Computed values

According to EAM (force field), ordered W0.875Mo0.125 (P-4m2, No. 115) has a volume of 16.6 Å³ per atom.
According to DFT (PBE), barium monogermanide (BaGe) (Cmcm, No. 63) has a volume of 34.0 Å³ per atom. As measured, BaGe (Cmcm) has a volume of 32.45 Å³/atom (diffraction).
According to MEAM (force field), α-titanium (P63/mmc, No. 194) (biaxial ε∥ = -2.4%, (0001) plane) has a volume of 17.1 Å³ per atom. In experiments on unstrained Ti (P63/mmc), the volume is 17.64 Å³/atom (diffraction).
At the DFT (PBEsol) level, NbMo (Pm-3m) shows a volume of 16.3 Å³ per atom.
At the DFT (PBEsol) level, 3C-carborundum (F-43m, No. 216) (uniaxial [001] strain of +2%) shows a volume of 10.4 Å³ per atom. Measurements on unstrained SiC (F-43m) find a volume of 10.35 Å³/atom (diffraction).
At the DFT (PBE) level, In2AlN3 (P-3m1, No. 164) shows a volume of 11.4 Å³ per atom.
According to revPBE+D3(BJ), B2AlNP2 (Imm2, No. 44) has a volume of 11.1 Å³ per atom.
According to DFT (r2SCAN), body-centered cubic columbium (at a pressure of 6 GPa) has a volume of 17.5 Å³ per atom. In the lab, Nb (Im-3m) at ambient pressure shows a volume of 17.98 Å³/atom (diffraction).
According to DFT (PBEsol), MoPt2-type VPt2 has a volume of 14.2 Å³ per atom. As measured, it has a volume of 14.39 Å³/atom (diffraction).
According to PET-OMat-S (machine-learned potential), blue gold (AuIn2) (biaxial ε∥ = +1.6%, (001) plane) has a volume of 24.9 Å³ per atom. In the lab, unstrained AuIn2 (Fm-3m) shows a volume of 22.91 Å³/atom (diffraction).
At the AM05 level, B2 AuLu (Pm-3m) shows a volume of 20.8 Å³ per atom. When it is measured, the volume is 21.35 Å³/atom (diffraction).
At the DFT (r2SCAN) level, theta-tantalum(III) nitride (P-6m2, No. 187) shows a volume of 10.8 Å³ per atom. Measurements on TaN (P-6m2) find a volume of 10.78 Å³/atom (diffraction).